Calculated properties

Formula  Space group  Case  Method  Remark  Result  experiment
TlBi  Pm-3m  P = 1.5 GPa  RPBE  -  density of electronic states g(E) within roughly 0.2 eV on either side of the Fermi level 0.532 states/eV per atom; mean Fermi velocity ⟨vF⟩ 11.94 10⁵ m/s  -
VSe2  P-3m1  -  r2SCAN+rVV10  not the ground state  magnetization M 0.36 μB/atom  -
CdSnO2  P4/nmm  -  r2SCAN+rVV10  -  electron effective mass m* 0.45 m_e  -
ZnSiN2  R3m  biaxially strained by +1.6% in the (0001) plane, cell otherwise fixed  PET-MAD-S 1.6+D3(BJ) (machine-learned potential)  -  lowest zone-center optical phonon frequency (negative if imaginary) 184.1 1/cm  -
zircon-type TmVO4  -  +1% uniaxial deformation along [110]  DFT (PBE)  doubtful: the gap is so narrow that the bands may be inverted  electron effective mass m* 7.23 m_e  -
NbWMo2  Pm  -  PET-OMAD-S (machine-learned potential)  -  bulk modulus B 241 GPa  -
HgCd2SeTe2  I-4m2  -  WC  -  bulk modulus B 51 GPa  -
gray antimony (Sb)  -  under biaxial strain of -1% in the (0001) plane  SevenNet-0 (machine-learned potential)  -  energy relative to the unstrained structure 1.187 meV per atom; ⟨σ∥⟩ (tension positive) -0.611 GPa  -
Ge2Bi2Se2Te3  Cm  -  TPSS  -  theoretical energy gap 0.23 eV  -
CuSeO4  Cmcm  -  DFT (r2SCAN)  -  largest local spin magnetic moment μ_spin 0.722 μ_B  CuSeO4 (Pnma): ordered moment 0.9 μB (for Cu, 7.2 K)
GaAlAs2  P1  Cm site ordering  mBJ  -  theoretical energy gap 2.05 eV  -
InGe  F-43m  P = 4 GPa  DFT (r2SCAN)  -  density of electronic states g(E) within roughly 0.2 eV on either side of the Fermi level 0.609 states/eV per atom; mean Fermi velocity ⟨vF⟩ 7.641 10⁵ m/s; C11 57.59 GPa; C12 67.58 GPa; C44 -5.90 GPa  -
ScCu2InO4  C2/m  biaxially strained by -3% in the (001) plane, cell otherwise fixed  DFT (PBE)  -  electron effective mass m* 0.50 m_e  -
ScN  P63/mmc  -  SevenNet-l3i5 (machine-learned potential)  -  ΔHf -1.64 eV per atom  ScN (Fm-3m): formation enthalpy -284.5 kJ/mol (single crystal, 298 K)
Zn2NiO3  P-3m1  under biaxial strain of -3% in the (0001) plane  hybrid DFT (HSE06)  -  theoretical energy gap 2.92 eV  -
HfZr2Nb2N5  Immm  under biaxial strain of +2% in the (001) plane  DFT (PBEsol)  -  longest Nb–X distance (X = first-shell neighbor) 2.284 Å; out-of-plane strain normal to (001) -1.589 %  -
SbBN2  R3m  -  rev-vdW-DF2  -  unit-cell edge length a 2.905 Å; lattice parameter c 17.77 Å; crystal density 6.159 g/cc; mean nearest-neighbour distance 1.737 Å  -
Cu2TeSe  P-6m2  -  DFT (PBEsol)  -  density of electronic states g(E) within roughly 0.2 eV on either side of the Fermi level 0.521 states/eV per atom; mean Fermi velocity ⟨vF⟩ 6.614 10⁵ m/s  -
CdZnW2O8  P2  under biaxial strain of -0.8% in the (100) plane  DFT (PBEsol)  -  longest Cd–X distance (X = first-shell neighbor) 2.328 Å; out-of-plane strain normal to (100) 0.851 %  -
ZrRuN2  P-3m1  -  DFT (r2SCAN)  -  atomic volume 11.2 Å³/atom  -
BN  P-6m2  -0.5% uniaxial deformation along [11-20]  HSE06@PBE  -  theoretical minimum direct band gap 5.846 eV  BN (hexagonal (layered), P63/mmc): smallest direct gap 6.42 eV (film, 300 K, photocurrent excitation spectroscopy)
Ag  Im-3m  -  DFT (PBEsol)  -  atomic volume 17.1 Å³/atom  Ag (Fm-3m): volume 16.87 Å³/atom (diffraction)
GeS  -  atomically thin sheet  DFT (LDA)  -  electron effective mass m* 0.17 m_e  -
In2PSb  R3m  +4.5% shear strain between [1-100] and [11-20]  hybrid DFT (HSE06)  doubtful: the step to a band edge, which was taken from another method's bands, may not hold here  theoretical energy gap 0.00 eV  -